Computed values

Task: estimate the HSE result for orthorhombic CuPtO₂ (Pmna).
Answer: ε_inf 6.55, refraction index 2.56, Δn 0.176, sub-bandgap reflectance 0.192 and electronic polarizability 7.30 Å³ per formula unit

Q: What does r²SCAN and r²SCAN+rVV10 give for tetragonal Ba₄Ga₄SnSe₁₂ (P-42₁c)?
A: The ε_inf is 6.00, the lattice contribution to the permittivity ε_latt is 5.38, the refraction index is 2.45, the Δn is 0.070, the sub-bandgap reflectance is 0.177 and the electronic polarizability is 90.3 Å³ per formula unit.

Task: estimate the HSE result for Ba2AuN (R-3m).
Answer: ε_inf 9.41, refraction index 3.07, Δn 0.064, sub-bandgap reflectance 0.258 and electronic polarizability 19.4 Å³ per formula unit

Task: estimate the HSE result for NZP-type RbZr₂(AsO₄)₃.
Answer: ε_inf 2.88, refraction index 1.70, Δn 0.026, sub-bandgap reflectance 0.067 and electronic polarizability 27.3 Å³ per formula unit

Task: estimate the HSE result for Bi3MoO7 (C2).
Answer: ε_inf 6.30, refraction index 2.51, Δn 0.155, sub-bandgap reflectance 0.185 and electronic polarizability 24.9 Å³ per formula unit

Q: What does HSE give for defect chalcopyrite MgGa₂Se₄?
A: The ε_inf is 5.75, the refraction index is 2.40, the Δn is 0.057, the sub-bandgap reflectance is 0.169 and the electronic polarizability is 25.7 Å³ per formula unit.
When it is measured, the size of the birefringence is 0.048 (at 546 nm, polarizing microscope with Berek compensator).

Task: estimate the r²SCAN+U and HSE06 result for orthorhombic BaFe₂(P₂O₇)F₂ (Pmmn).
Answer: ε_inf 2.66, lattice contribution to the permittivity ε_latt 5.86, refraction index 1.63, Δn 0.023, sub-bandgap reflectance 0.058 and electronic polarizability 16.0 Å³ per formula unit

Task: estimate the HSE result for cubic Cs₃Bi (Fm-3m).
Answer: ε_inf 7.03, refraction index 2.65, Δn 0.000, sub-bandgap reflectance 0.205 and electronic polarizability 31.2 Å³ per formula unit

Q: What does r²SCAN give for orthorhombic AgAlSeS (I2₁2₁2₁)?
A: The ε_inf is 5.69, the lattice contribution to the permittivity ε_latt is 2.47, the refraction index is 2.38, the Δn is 0.077, the sub-bandgap reflectance is 0.167 and the electronic polarizability is 13.3 Å³ per formula unit.

Q: What does PBEsol+U give for Ni3O4 (Cmmm)?
A: The ε_inf is 6.66, the lattice contribution to the permittivity ε_latt is 3.62, the refraction index is 2.58, the Δn is 0.629, the sub-bandgap reflectance is 0.195 and the electronic polarizability is 10.9 Å³ per formula unit.

Task: estimate the HSE result for tetragonal GaVO₄ (I-4).
Answer: ε_inf 2.67, refraction index 1.63, Δn 0.015, sub-bandgap reflectance 0.058 and electronic polarizability 9.97 Å³ per formula unit

Task: estimate the r²SCAN result for lacroixite (NaAl(PO₄)F).
Answer: ε_inf 2.47, lattice contribution to the permittivity ε_latt 4.59, refraction index 1.57, Δn 0.023, sub-bandgap reflectance 0.049 and electronic polarizability 6.42 Å³ per formula unit